Computed values

[GW (G0W0 from r2SCAN)] ZnHgSn2O6 in R3, in the ZnHgPb2O6 lattice: calculated band-gap energy = 1.06 eV
[HSEsol] BaLu2O4 in Cmcm: calculated band-gap energy = 4.28 eV
[hybrid DFT (HSE06)] indium arsenate in C2221: calculated band-gap energy = 4.26 eV
[DFT-PBEsol] Sn4Si3C in P3m1, +1.5% biaxial strain in the (0001) plane: calculated band-gap energy = 0.00 eV
[AM05] In4BAs4Sb in R3m: calculated band-gap energy = 0.00 eV
[DFT-PBEsol] Ga2Al2P3Sb in C2: calculated band-gap energy = 1.00 eV
[hybrid DFT (HSE06)] MnRhPtZn in F-43m: calculated band-gap energy = 0.00 eV
[HISS] TiCoAl in I4mm, -1% uniaxial strain parallel to [001]: calculated band-gap energy = 0.00 eV
[DFT (LDA)] cubic tin dioxide in Pa-3, +0.5% uniaxial strain parallel to [111]: calculated band-gap energy = 0.96 eV; vs observed: SnO2 (phase not stated): band gap 3.5 eV (approximate value, undoped n-type)
[RS-DDH] Cd3MgSeTe3 in Pmm2: calculated band-gap energy = 1.90 eV
[hybrid DFT (HSE06)] Cr3WSb8 in P422, biaxial ε∥ = -2.4%, (110) plane: calculated band-gap energy = 0.00 eV
[hybrid DFT (HSE06)] Ag2CdSiSe2Te2 in C2: calculated band-gap energy = 1.28 eV
[rev-vdW-DF2] Ta10VMo in I4/mmm: calculated band-gap energy = 0.00 eV
[hybrid DFT (HSE06)] PbMg4SeTe4 in I4/mmm, at 4 GPa: calculated band-gap energy = 0.86 eV
[hybrid DFT (HSE06)] VMo2CrO6 in R3: calculated band-gap energy = 0.00 eV
[DFT (r2SCAN)] wurtzite GaP in P63mc, -0.75% biaxial strain in the (11-20) plane: calculated band-gap energy = 1.62 eV; vs observed: GaP (wurtzite, P63mc): band gap 2.13 eV (nanostructure, 4 K)